{"compound": "Ba₃BN₃", "space_group": "No. 63", "system": "temperature: 900, bands: hse06, doping: 19", "method": "Boltzmann transport at a constant relaxation time (r2SCAN's bands fitted to HSE06's, with spin-orbit coupling)", "thermoelectric power from the band structure alone for 10¹⁹ holes/cm³ at 900 K [uV/K]": 563, "conductivity effective mass m*c for 10¹⁹ cm⁻³ p-type doping at 900 K [m0]": 1.20, "Nv*K* for 10¹⁹ holes/cm³ at T = 900 K": 3.3, "(S²σ)_max for hole doping (CRTA, τ = 10 fs, T = 900 K) [μW/(cm K²)]": 74.7, "best-axis power factor S²σ at optimal hole doping at 900 K for a relaxation time of 10 fs [μW/(cm K²)]": 134.3, "best-to-worst-axis S²σ ratio at 900 K, at the hole concentration that maximizes the best-axis S²σ": 3.2}
{"compound": "LaCu2BS4", "space_group": "P3121", "method": "DFT (r2SCAN)", "bulk modulus [GPa]": 92}
{"compound": "CsDySb₂Te₅", "space_group": "No. 62", "method": "hybrid DFT (HSE06)", "remark": "4f levels left out", "calculated Eg [eV]": 0.88}
{"compound": "ordered ScSe₀.₇₅S₀.₂₅", "space_group": "No. 166", "method": "r2SCAN+rVV10", "net magnetization [μB per atom]": 0.00}
{"compound": "SrC₂", "space_group": "No. 64", "observed": "SrC2 (tetragonal, I4/mmm): formation enthalpy = -84.5 kJ/mol (298 K)", "method": "HSE06+D3", "ΔHf [eV atom⁻¹]": -0.04}
{"compound": "LiMnN₂", "space_group": "No. 122", "method": "DFT (r2SCAN)", "density ρ [g cm⁻³]": 3.50, "energy above the convex hull of competing phases [meV atom⁻¹]": 141, "cohesive energy per atom [eV atom⁻¹]": 4.00}
{"compound": "Pb₂MnO₄", "space_group": "No. 135", "method": "r2SCAN+U", "density ρ [g cm⁻³]": 8.17}
{"compound": "Mg3N2", "space_group": "Pbcn", "observed": "Mg3N2 (Ia-3): band gap = 2.8 eV", "method": "hybrid DFT (HSE06)", "calculated Eg [eV]": 2.60}
{"compound": "SrLa₂Al₂O₇", "space_group": "No. 107", "system": "temperature: 300", "method": "DFT (r2SCAN)", "lattice thermal conductivity along the most conductive direction at 300 K (BTE, r2SCAN) [W/(m·K)]": 9.47, "isotopically pure average lattice thermal conductivity at 300 K (r2SCAN, BTE) [W/(m·K)]": 8.08, "τ_4ph⁻¹/τ_tot⁻¹ for heat-carrying modes (r2SCAN-BTE, T = 300 K) [%]": 7.0, "phonon mean free path at 50% cumulative lattice thermal conductivity at 300 K (BTE, r2SCAN) [nm]": 32.5, "r2SCAN-BTE κl ∥ a at 300 K [W/(m·K)]": 9.47, "lattice thermal cond. κ_latt ∥ b (T = 300 K, r2SCAN, Boltzmann eq.) [W/(m·K)]": 9.47}
{"compound": "ordered Zr₀.₇₅Ti₀.₂₅Ta₄N₆", "space_group": "No. 149", "method": "DFT (r2SCAN)", "rigidity modulus [GPa]": 197, "E [GPa]": 483}
{"compound": "GaS(11-20) surface", "space_group": "No. 160", "method": "r2SCAN+rVV10", "surface energy σ [J m⁻²]": 0.97}
{"compound": "Cu₄Zn₅Al", "space_group": "No. 83", "method": "DFT (r2SCAN)", "rigidity modulus [GPa]": 43, "E [GPa]": 117}
{"compound": "MgTaV₂O₆", "space_group": "No. 1", "method": "r2SCAN+U", "remark": "the magnetic order is undecided", "maximum local magnetic moment [Bohr magnetons]": 1.96, "magnetization [T]": 0.00}
{"compound": "LiGa₆Si", "space_group": "No. 36", "method": "r2SCAN+rVV10", "V/N [Å^3/atom]": 20.3}
{"compound": "spinel ZnAl₂S₄(100) surface", "method": "DFT (r2SCAN)", "surface energy σ [J m⁻²]": 0.65}
{"compound": "LiGa₂Al₃O₈(100) surface", "space_group": "No. 212", "method": "DFT (r2SCAN)", "surface energy σ [J m⁻²]": 1.73}
{"compound": "MgCrCo₂P₂", "space_group": "No. 11", "method": "DFT (r2SCAN)", "bulk modulus [GPa]": 154}
{"compound": "FeGaN₂", "space_group": "No. 33", "method": "hybrid DFT (HSE06)", "calculated Eg [eV]": 3.24}
{"compound": "PbSc₂Te₃Se", "space_group": "No. 62", "system": "gap: own, wavelength: 365, period: 100, width: 30, height: 150", "method": "Meep, on r2SCAN", "wire-grid polarizer extinction ratio at 365 nm [dB]": 34.9, "wire-grid transmission for the passed polarisation at 365 nm [%]": 64}
{"compound": "WN₂", "space_group": "No. 187", "method": "an optimally tuned hybrid (PBE-based)", "short-range HFX fraction αSR (tuned) [%]": 6.1, "Wannier spread Ω of the orbital used for tuning [Å²]": 3.96}
{"compound": "SrLu3AlSiO9", "space_group": "P21/c", "system": "temperature: 300, mass of: Sr, mass: 152.0", "method": "Boltzmann equation in r2SCAN, with Sr's mass set to 152", "relative coherence contribution to the lattice thermal conductivity at 300 K (BTE, r2SCAN, one element's mass changed) [%]": 25.00, "four-phonon scattering fraction for heat-carrying modes at 300 K from the Boltzmann transport equation with r2SCAN and an altered atomic mass for one element [%]": 14.0, "phonon MFP at 50% κL accumulation at 300 K from the r2SCAN BTE with the atomic mass of one element modified [nm]": 28.3, "lattice thermal conductivity along the a axis at 300 K from the Boltzmann transport equation in r2SCAN with the atomic mass of one element changed [W/(m·K)]": 1.95, "κl,b (300 K, BTE, r2SCAN, mass substitution on one element) [W/(m·K)]": 1.95, "c-axis lattice thermal conductivity at 300 K from the Boltzmann transport equation in r2SCAN with the atomic mass of one element altered [W/(m·K)]": 1.72}
{"compound": "GaAs", "system": "temperature: 300, bands: hse06, carriers: electrons, doping: 18", "method": "AMSET (r2SCAN's bands fitted to HSE06's, without spin-orbit coupling)", "AMSET Seebeck coefficient at 300 K and an electron concentration of 10¹⁸ cm⁻³ [uV/K]": -168, "AMSET power factor at 300 K and optimal electron doping [μW/(cm K²)]": 13.6, "peak n-type thermoelectric power factor S²σ at 300 K along the most favorable axis, from AMSET [μW/(cm K²)]": 13.6, "n-type power factor anisotropy at 300 K (AMSET, best-axis peak over worst-axis value at the same doping)": 1.0, "peak dimensionless figure of merit for electron carriers at 300 K with an assumed phonon thermal conductivity κph": 0.32}
{"compound": "InSbSe3", "space_group": "Pnma", "method": "full matrix elements in PBEsol, on HSE06's bands", "electron mobility calculated with full electron–phonon matrix elements [cm²/Vs]": 97}
{"compound": "La₅Bi₃O₈Se₄", "space_group": "No. 38", "method": "hybrid DFT (HSE06)", "V/N [Å^3/atom]": 19.7}